Q: What does GGA-PBEsol give for CsCl-type MnPd ((111) biaxial strain, ε = -3%) (remark: not the ground state)?
A: The volume is 14 Å³/atom.
In experiments on unstrained MnPd (Pm-3m), the volume is 15.63 Å³/atom (diffraction).